Calculated properties

With BEEF-vdW, we obtain for Sr₂Mg₄CuAu (#12) (2/2 superlattice) (remark: doubtful: it includes the strain energy of another functional's geometry) a ΔEf of -0.29 eV per atom.
With PET-MAD-S 1.6 (machine-learned potential), we obtain for LaYIr₂As₂ (#25) (2/2 superlattice) a polycrystalline shear modulus in the Voigt-Reuss-Hill approximation of 25.17 GPa, a VRH-averaged elastic modulus E of 70.84 GPa, a νH of 0.407, a polycrystalline P-wave velocity of 4.016 km s⁻¹, a speed of sound (shear waves, polycrystal) of 1.589 km s⁻¹ and a Debye characteristic temperature from elastic data of 193.8 K.
Calculations on ZnCoPd₆ (#164) (2/2 superlattice) with SevenNet-l3i5 (machine-learned potential) yield a volume per atom of 14.8 Å³ per atom.
With r2SCAN meta-GGA, we obtain for La₂Pd₄Sb₂AsP (#11) (2/2 superlattice) a ΔEf of -1.03 eV per atom.
Calculations on TiCo₂Cu (#123) with r2SCAN meta-GGA (remark: doubtful) yield a B0 of 187 GPa.
With r2SCANh, we obtain for α-PbO2-type SnO2 (Pbcn) an energy at which optical absorption first reaches 10 per micrometre of 4.819 eV, a reflectivity R(λ = 589 nm) of 10.61 %, a RI at 589 nm of 1.966, an Im(ñ) at 589 nm of 0.000, a RI at 193 nm of 2.188 and an Im(ñ) at 193 nm of 0.374. In the lab, SnO2 (P42/mnm) shows a refractive index of 1.997 (at 589 nm).
Calculations on Hf₂Zr₂RuRh₃ (#38) (1/1 superlattice) with PET-OMat-S (machine-learned potential) yield a B0 of 172 GPa.
With GGA-PBEsol, we obtain for Hf₂ZnN (#166) a density of electronic states g(E) within roughly 0.4 eV on either side of the Fermi level of 0.416 states/eV per atom.
With SevenNet-l3i5 (machine-learned potential), we obtain for Yb₂Eu₂Bi₂O (#139) (1/1 superlattice) a C44 of 11.19 GPa, a max. Γ phonon freq. (computed cell) of 269.4 1/cm, a νH of 0.333, a polycrystalline P-wave velocity of 2.812 km s⁻¹, a speed of sound (shear waves, polycrystal) of 1.408 km s⁻¹ and a Debye characteristic temperature from elastic data of 155.5 K.
Calculations on rock-salt manganese monoxide (#225) with r2SCAN meta-GGA (remark: not the ground state) yield a theoretical E_gap of 0.00 eV. Experiment gives it a band gap of 3.6 eV (manganosite).
Calculations on AgAuF4 (Pmmm) (1 + 1 superlattice) with r2SCAN+D3(BJ) yield a density of electronic states g(E) within roughly 0.4 eV on either side of the Fermi level of 0.426 states/eV per atom.
With r2SCAN meta-GGA, we obtain for NbCoSi (#216) a volume per atom of 14.6 Å³ per atom.
With r2SCAN meta-GGA, we obtain for Sc₂MnFeCoAl (#11) (1/1 superlattice) a magnetization M of 0.69 μ_B/atom.
Calculations on cubic perovskite strontium metagermanate with rigid-ion Morse (force field) yield a volume per atom of 11.2 Å³ per atom. When SrGeO3 (C2/c) is measured, the volume is 15.91 Å³/atom (293 K, diffraction).
With HSE06 hybrid DFT, we obtain for Fr₂ZnCdAs₂ (#187) (1/1 superlattice) a volume per atom of 34.6 Å³ per atom.
Calculations on BaSiGe (P2/m) (1 + 1 superlattice) with MS2 (remark: doubtful: it includes the strain energy of another functional's geometry) yield a ΔEf of -0.43 eV per atom.